Q: What does DFT-PBEsol give for rhombohedral Cs2Na2HgAs2 (space group R-3m, no. 166)?
A: The bulk elastic modulus is 15 GPa.

Task: estimate the DFT-HSE06 result for rhombohedral Na2NiO2 (space group R-3m, no. 166) (remark: doubtful: it relaxed to a cell whose proportions differ from the given one's by over 8%).
Answer: volume 15.4 Å³ per atom
In experiments on Na2NiO2 (Cmc21), the volume is 11.84 Å³/atom (diffraction).

Q: What does DFT-r2SCAN give for orthorhombic Ti2TaAl5 (space group Pmmm, no. 47)?
A: The DOS within ~0.2 eV of E_F is 0.369 states/eV per atom.

Task: estimate the DFT-PBEsol result for tetragonal Ca2Ag3La (space group P4/mmm, no. 123).
Answer: DOS within ~0.2 eV of E_F 0.821 states/eV per atom, Drude plasma energy ħω_p averaged over directions 4.507 eV, basal-plane Drude plasma energy ħω_p 4.761 eV, Drude ħω_p (c-axis component) 3.952 eV, ρ_0λ averaged over transport directions 12.40 10⁻¹⁶ Ω m² and (ρλ)_ab 11.23 10⁻¹⁶ Ω m²